## Li₅TaO₅ (space group C2/m, monoclinic), +1.6% uniaxial strain along [100]
PBEsol results
cell volume per atom: 10.0 Å3/atom

## In2GaAl2Sb5 (space group Imm2), +4.5% shear strain between [010] and [100]
PBE results
strain energy: 3.549 meV/atom
stress in shear: 0.768 GPa

## Pd4Ni3 (space group R-3m), spins ferromagnetic
PBEsol results
density of states within about 0.4 eV of the Fermi energy: 1.473 states/eV per atom
DOS spin polarization near EF: -52.95 %
largest single-site spin moment (m_max): 0.871 μ_B

## Sr₃Hf₃Al₁₆ (space group C2/m, monoclinic), -3% biaxial strain in the (001) plane
PBE results
cell volume per atom: 20.3 Å3/atom

## ZrN (space group P6₃/mmc, hexagonal)
PBEsol results
remark: doubtful
mean Fermi speed: 4.636 10⁵ m/s

## Ag₂TaNbO₆ (space group R3̄, rhombohedral)
PBE results
mass density: 7.822 g/cm³
average nearest-neighbor distance: 2.096 Å
a-axis length: 5.560 Å
lattice parameter c: 13.93 Å
mean Ag-site bond distance (CN = 3): 2.451 Å

## YAlO3 (space group R3m)
PBEsol results
directional harmonic mean hole mass ⟨1/mh*⟩⁻¹: 0.806 m_e

## PrNiGe3 (space group Cmmm)
PBE results
formation energy: -0.59 eV/atom

## K₂OsCl₄Br₂ (space group Imm2, orthorhombic)
revTPSS results
remark: doubtful: it includes the strain energy of another functional's geometry
formation energy: -1.08 eV/atom

## ordered GeSe₀.₅Te₀.₅ (space group Cm, monoclinic), Cm order with 39% unlike pairs
GLLB-SC results
remark: doubtful
electron band mass: 0.23 m_e

## bcc Ta, at 6 GPa
PBEsol results
calculated band gap: 0.00 eV
measured: Ta (Im-3m) at ambient pressure: band gap 0 eV (a metal, no gap)

## ZrOs2 (space group P63/mmc), +1.2% biaxial strain in the (0001) plane
PET-MAD-S 1.6 (machine-learned potential) results
cell volume per atom: 17.0 Å3/atom
measured: unstrained ZrOs2 (P63/mmc): volume 16.57 Å³/atom (diffraction)

## ordered MoSe₁.₂₅Te₀.₇₅ (space group Pm, monoclinic), -1% biaxial strain in the (001) plane
r2SCAN+D3(BJ)-ATM results
remark: without LO-TO splitting
ω_max(Γ): 339 cm^-1

## Sn₂RuTaO₆ (space group Fm3̄m, cubic)
SevenNet-l3i5 (machine-learned potential) results
cell volume per atom: 13.0 Å3/atom

## antifluorite Li₂Te
PBE results
static dielectric constant: 8.7

## WGeSi (space group I4mm, tetragonal), at 3 GPa
r2SCAN+SOC results
density of states within about 0.2 eV of the Fermi energy: 0.095 states/eV per atom

## Ru₂Cu₃Al₅ (space group P4/mmm, tetragonal)
PBEsol results
remark: doubtful: the k-mesh, or the interpolation on it, may be too coarse
density of states within about 0.2 eV of the Fermi energy: 0.251 states/eV per atom

## Mg₆LaCu (space group Amm2, orthorhombic), at 1.5 GPa
SevenNet-0 (machine-learned potential) results
cell volume per atom: 22.9 Å3/atom

## LaB6 (space group Pm-3m), at 6 GPa
PBEsol results
density of states within about 0.2 eV of the Fermi energy: 0.122 states/eV per atom

## ordered HgS₀.₈Te₀.₂ (space group I4̄m2, tetragonal)
PET-MAD-S 1.6 (machine-learned potential) results
remark: without LO-TO splitting
ω_max(Γ): 248 cm^-1

## ordered Hf₀.₅Zr₀.₅C (space group R3̄m, rhombohedral)
PBEsol results
cell volume per atom: 12.5 Å3/atom

## AuAgIn₈ (space group C222, orthorhombic)
MACE-MPA-0 (machine-learned potential) results
cell volume per atom: 25.8 Å3/atom

## FeB (space group Pnma, orthorhombic), spins alternating (010) planes
PBEsol results
cell volume per atom: 7.7 Å3/atom
measured: FeB (Pnma): volume 8.23 Å³/atom (300 K, diffraction)

## FeCoNi (space group P3m1, trigonal)
PBEsol results
a-axis length: 2.457 Å
lattice parameter c: 6.097 Å
mass density: 9.036 g/cm³
average nearest-neighbor distance: 2.457 Å
smallest first-neighbour distance of nickel: 2.457 Å
longest Ni–neighbour distance in the first coordination sphere: 2.478 Å